{"compound": "strontium metaantimonate", "space_group": "P63/mcm", "method": "DD-r2SCANH with spin-orbit coupling", "computed energy gap [eV]": 6.37, "experiment": "SrSb2O6 (P-31m): band gap 5.0 eV (powder, optical)"}
{"compound": "BaCd2Sb2", "space_group": "P-3m1", "method": "r2SCAN+rVV10", "average volume per atom [Å^3/atom]": 32.1}
{"compound": "LuYOs6B4", "space_group": "P6/mmm", "method": "r2SCAN", "ΔH_f [eV per atom]": -0.37}
{"compound": "strontium metatantalate", "space_group": "Pnma", "method": "r2SCAN+rVV10", "ρ_calc [g/cm3]": 7.72, "decomposition energy ΔE_d (compound minus competing phases) [meV per atom]": -32, "energy of cohesion [eV per atom]": 7.31}
{"compound": "Cs4PtCN2", "space_group": "C2/m", "method": "r2SCAN", "ρ_calc [g/cm3]": 4.45, "decomposition energy ΔE_d (compound minus competing phases) [meV per atom]": 27, "energy of cohesion [eV per atom]": 3.57}
{"compound": "Pt2MnGa", "space_group": "I4/mmm", "method": "PBE", "average volume per atom [Å^3/atom]": 15.0}
{"compound": "NiFeVO5", "space_group": "C2/c", "method": "r2SCAN+U", "net magnetic moment μ [μB/atom]": 0.00}
{"compound": "Gd(OH)3·H2O", "space_group": "Pmn21", "method": "r2SCAN+rVV10", "ΔH_f [eV per atom]": -1.79}
{"compound": "BaLuFe4O7", "space_group": "P1", "method": "r2SCAN+U", "computed smallest valence-to-conduction band separation at the same k-point [eV]": 1.68}
{"compound": "LiMnIO6", "space_group": "R-3", "method": "r2SCAN", "net magnetic moment μ [μB/atom]": 0.00}
{"compound": "Ca2VO4", "space_group": "P42/ncm", "method": "r2SCAN+U", "ΔH_f [eV per atom]": -3.04}
{"compound": "Li2Ni7Si3", "space_group": "I4/mmm", "method": "r2SCAN", "maximum magnetic moment on an individual atom [μB]": 0.12, "μ_0M_s [T]": 0.06, "Fermi-level spin polarization magnitude [%]": 8, "energy change from FM to the most stable non-FM ordering [meV per magnetic atom]": 1}
{"compound": "CaBe4CdAs4", "space_group": "P-3m1", "method": "DD-r2SCANH with spin-orbit coupling", "E_g^dir − E_g (DD-r2SCANH) [eV]": 1.12}
{"compound": "ZrTa8Se", "space_group": "P4/nmm", "method": "PBE", "ΔH_f [eV per atom]": -0.21}
{"compound": "NaPdSe", "space_group": "P63/mmc", "method": "the learned potential PET-MAD, at its own relaxed structure and not DFT's", "MLIP-relaxed volume [Å^3/atom]": 21.86, "MLIP formation energy of the MLIP-relaxed structure [eV per atom]": -0.703, "ΔE_hull from MLFF-only structural relaxation [meV per atom]": 96}
{"compound": "Ba2B5O9Cl", "space_group": "Cc", "method": "r2SCAN", "average volume per atom [Å^3/atom]": 13.2, "experiment": "Ba2B5O9Cl (Pnn2): volume 13.24 Å³/atom (293 K, diffraction)"}